WC run on Au1 S4 V2(100) (Imm2), 6.3 Å film finished: work function Φ = 4.86 eV
PBEsol run on La2Co3PtAs4 (P-4m2), neutral La-on-Co antisite (4-fold site), 30-atom cell finished: near-Fermi-level density of states (DOS, window half-width ≈ 0.4 eV) = 0.487 states/eV per atom, degree of spin polarisation around EF = -5.91 %, total spin magnetic moment of the cell = 2.089 μ_B, highest spin magnetic moment among all atomic sites = 0.985 μ_B
PBEsol run on wolframite-type NiMoO4 (P2/c), cobalt-on-molybdenum substitution (Co_Mo), 1 in 4 finished: total spin magnetic moment of the cell = 6.915 μ_B, highest spin magnetic moment among all atomic sites = 1.062 μ_B
PBEsol run on Rh2PtNi (P4/mmm), Fe substituting for Pt, 1 in 8 (remark: doubtful: the average over energy may be far from the value at the Fermi level itself, and can even change the other way) finished: degree of spin polarisation around EF = -12.78 %
r2SCAN+D3(BJ) run on Mg3Y2Au4 (P-3m1), (10-10) surface, 16.4 Å film (remark: doubtful: the cells may differ in a second way, such as a distortion that only some of them made, so their differences needn't come from the stated change) finished: work function Φ = 3.42 eV
r2SCAN run on Mg3Y3Rh2Zn (P31m), neutral Mg vacancy, 27-atom cell finished: near-Fermi-level density of states (DOS, window half-width ≈ 0.4 eV) = 0.648 states/eV per atom
r2SCAN run on Rb2AcOsO6 (Fm-3m), (110) surface, 12.3 Å film finished: near-Fermi-level density of states (DOS, window half-width ≈ 0.2 eV) = 0.556 states/eV per atom
PET-MAD-S 1.6 (machine-learned potential) run on La2Cu3GaGe4 (P-4m2), neutral Ga-on-Ge antisite (site 2 of 3), 30-atom cell, from the pure elements finished: ΔEf = -0.13 eV
PBEsol run on Ba2 Ge6 Sr1 (Immm) finished: Debye characteristic temperature from elastic data = 177.3 K
PBEsol run on Cl6 Lu1 Y1 (Fm-3m) (remark: doubtful) finished: orientationally averaged effective hole mass (harmonic average) = 1.786 mₑ
r2SCAN run on La2SbSe (P4/mmm), neutral La vacancy (next to 4 Sb and 2 Se), 32-atom cell (remark: doubtful) finished: near-Fermi-level density of states (DOS, window half-width ≈ 0.4 eV) = 0.361 states/eV per atom
r2SCAN+rVV10 run on Ca2 Ge4 Ni1 Pt3 (P-4m2) finished: near-Fermi-level density of states (DOS, window half-width ≈ 0.4 eV) = 0.460 states/eV per atom
MACE-MPA-0 (machine-learned potential) run on Cu1 Mo1 Ti1 Zr1 (F-43m), magnesium-on-titanium substitution (Mg_Ti), 1 in 8 finished: substitutional energy = 0.97 eV
AM05 run on Ba5 O14 V5 (P-3m1) finished: near-Fermi-level density of states (DOS, window half-width ≈ 0.4 eV) = 0.393 states/eV per atom, degree of spin polarisation around EF = 40.56 %, highest spin magnetic moment among all atomic sites = 1.684 μ_B
HSE06 run on Fe2 Mn1 Ni1(11-20) (P-6m2), 3.7 Å film finished: theoretical VBM–CBM gap = 0.00 eV
BEEF-vdW run on Ca1 Cd2 Cu9(100) (P4/mbm), 12.4 Å film finished: near-Fermi-level density of states (DOS, window half-width ≈ 0.2 eV) = 0.297 states/eV per atom
r2SCAN+D3(BJ) run on GaAlS3 (Cmc21) finished: theoretical maximum gap around the Fermi energy = 2.934 eV, theoretical electronic gap between occupied and empty levels = 2.934 eV
PBEsol run on RuIrCo4 (Amm2), (010) surface, 6.5 Å film finished: E_surf = 3.13 J m⁻²
r2SCAN+D3(BJ) run on Bi2Sb4SeTe8 (P3m1), neutral Sb-on-Te antisite (site 3 of 8), 45-atom cell finished: mean outward relaxation of the nearest neighbours around the defect = -0.076 Å, greatest distance moved by any host atom = 0.103 Å
SevenNet-l3i5 (machine-learned potential) run on Co4 Fe2 Pd1 Pt5 (Cm) finished: frequency of the highest optical mode at Γ in the computed cell = 359.0 cm-1
PBEsol run on Al3 Ti4(0001) (P6_3/m), 6.7 Å film finished: near-Fermi-level density of states (DOS, window half-width ≈ 0.2 eV) = 1.228 states/eV per atom
PBEsol run on Co1 Hf2 N2 (I4/mmm) finished: near-Fermi-level density of states (DOS, window half-width ≈ 0.2 eV) = 0.355 states/eV per atom, GH = 159.2 GPa, polycrystalline Young's modulus (Hill) = 398.4 GPa, C11 = 483.1 GPa, C12 = 188.7 GPa, C13 = 126.7 GPa
r2SCAN run on Co2 Fe1 Ni2(11-20) (R3m), 6.1 Å film finished: E_surf = 2.39 J m⁻²
PBEsol run on Ba1 Cu1 Sr2, slab cut parallel to the (11-20) plane, about 9 Å thick (on the ordered crystal's own axes), with Eu for the outermost Ba finished: near-Fermi-level density of states (DOS, window half-width ≈ 0.2 eV) = 1.192 states/eV per atom, degree of spin polarisation around EF = 20.55 %, highest spin magnetic moment among all atomic sites = 7.225 μ_B
HSE06 run on Cr1 Li1 Se2(11-20) (R-3m), 3.7 Å film finished: work function Φ = 5.19 eV
HSE06+D3 run on RhGaSe3 (P21/m), sheet, 1 layer finished: IP = 6.07 eV
r2SCAN run on Mo1 O6 Sc2(001) (P4_2/mnm), 4.6 Å film finished: theoretical smallest valence-to-conduction band gap at the same k-point = 2.326 eV
HSE06 run on Cu4 Pt3(100) (C2/m), 15.6 Å film (remark: doubtful: it includes the strain energy of another functional's geometry) finished: E_surf = 1.62 J m⁻²
r2SCAN+SOC run on Fe3 Si1(0001) (P6_3/mmc), 6.1 Å film finished: near-Fermi-level density of states (DOS, window half-width ≈ 0.2 eV) = 0.649 states/eV per atom, highest spin magnetic moment among all atomic sites = 2.518 μ_B, highest atom-resolved orbital moment mL in absolute value = 0.049 μ_B
r2SCAN run on Ca2ZrO4 (Pbam), P substituting for O (5-fold site), 1 in 16 finished: substitutional energy = 7.97 eV
GW (G0W0 from r2SCAN) run on MgHgSe2 (P21/m), neutral Hg interstitial, 32-atom cell finished: theoretical maximum gap around the Fermi energy = 0.830 eV, theoretical electronic gap between occupied and empty levels = 0.830 eV
HSE06 run on CuPS3 (P42/mnm), Si substituting for P, 1 in 8 finished: theoretical maximum gap around the Fermi energy = 2.186 eV, theoretical electronic gap between occupied and empty levels = 0.000 eV [measured: undoped CuPS3 (P42/mnm): band gap 2.2 eV (298 K, UV-vis diffuse reflectance)]